Simulation summary

Compound  Space group  System  Functional  Remark  Highest zone-center phonon [cm⁻¹]  experiment
tetragonal IrAlCu2  P4mm, tetragonal  -  PBEsol  without LO-TO splitting  345  -
rhombohedral Li4SrBi2  R-3m, rhombohedral  -  PBEsol  without LO-TO splitting  365  -
rhombohedral BaPdCdGa  R3m, rhombohedral  +2% uniaxial strain along [0001]  PET-OMAD-S (machine-learned potential)  without LO-TO splitting  179  -
tetragonal TiPtPd  P4/nmm, tetragonal  -  r2SCAN  without LO-TO splitting  248  -
trigonal BaLaZn2Sb2  P-3m1, trigonal  -  PET-MAD-S 1.6 (machine-learned potential)  without LO-TO splitting  171  -
half-Heusler TiCoAs  F-43m  -  r2SCAN  without LO-TO splitting  291  -
orthorhombic CsSnH  Ama2, orthorhombic  +1.5% shear strain between [010] and [100]  LDA  without LO-TO splitting  1517  -
monoclinic magnesium metasilicate (MgSiO3)  P21/m, monoclinic  -  SevenNet-0+D3(BJ) (machine-learned potential)  without LO-TO splitting  1018  MgSiO3 (R-3): highest zone-centre phonon 802 cm⁻¹ (powder, 293 K, Raman spectroscopy)
orthorhombic Rb2Ag2TiSe4  C222, orthorhombic  on the lattice of K2Ag2TiSe4  r2SCAN  without LO-TO splitting  328  -
trigonal SrFeIrSe6  P312, trigonal  -  r2SCAN  doubtful; without LO-TO splitting  215  -
L21 ScCu2In  -  +1% biaxial strain in the (001) plane  PBEsol  without LO-TO splitting  238  -
trigonal W5MoN6  P3m1, trigonal  -  PET-OMat-S (machine-learned potential)  without LO-TO splitting  721  -
tetragonal Zr2Ni2AlSb  I-42d, tetragonal  -  HSE06  without LO-TO splitting  331  -
orthorhombic ordered Rb0.5Li0.5Br  Immm, orthorhombic  +1.5% uniaxial strain along [100]  r2SCAN  without LO-TO splitting  367  -
trigonal ordered Hf0.75Zr0.25S2  P-3m1, trigonal  -  HSE06+D3(BJ)  without LO-TO splitting  345  -
zinc-blende boron phosphide  F-43m, cubic  -1.2% uniaxial strain along [001]  PBEsol  without LO-TO splitting  817  unstrained BP (zinc blende, F-43m): highest zone-centre phonon 794 cm⁻¹ (300 K, Raman scattering)